Simulation summary

| Formula | Symmetry | experiment | Theory | Volume per atom [Å³ per atom] |
|---|---|---|---|---|
| NaYS<sub>2</sub> | P-3m1 | NaYS2 (R-3m): volume 22.49 Å³/atom (302 K, diffraction) | r2SCAN meta-GGA | 23.1 |
| Ta3NbPt | Cm | - | r2SCAN meta-GGA | 17.3 |